Compound	Space group	Method	Remark	Result	measured
AsCu3	Pm-3m	r2SCAN	-	volume 13 Å³ per atom	AsCu3 (P-3c1): volume 13.48 Å³/atom (diffraction)
GaZn11Zr	C2/m	r2SCAN	-	states at the Fermi level 0.24 per eV per atom	-
Br6CaPuTl	P-31c	r²SCAN+rVV10	-	electron density of states mass 13 m_e; effective density of conduction states at 300 K 1.2e+21 per cm³; distance to the next conduction band of its spin 0.00 eV; distance to the conduction bottom of the other spin 1.66 eV; hole density of states mass 22 m_e; effective density of valence states at 300 K 2.6e+21 per cm³	-
BiGa3	Pm-3m	r2SCAN	-	states at the Fermi level 0.44 per eV per atom	-
La6SbAs5	C2/m	r²SCAN+rVV10	-	interband ε2 (3 eV) 9.2; interband ε2 (5 eV) 8.0	-
Pt2Zn	I4/mmm	r2SCAN	-	mean Bader basin volume (Pt) 16.9 Å³; mean Bader basin volume (Zn) 9.8 Å³	-
B3LaMo	P21/m	r2SCAN	metallic, and in good metals electrons carry most of the heat	bulk over shear modulus 1.35; longitudinal sound speed 6.91 km/s; transverse sound speed 4.21 km/s; mean sound speed 4.65 km/s; Debye temperature 602 K; minimum lattice thermal conductivity 1.6 W/(m K)	-
Sr3Ga4	Immm	r2SCAN	-	width of hyperbolic range 0.00 eV; mean interband ε2 from 800 to 2500 nm 19	-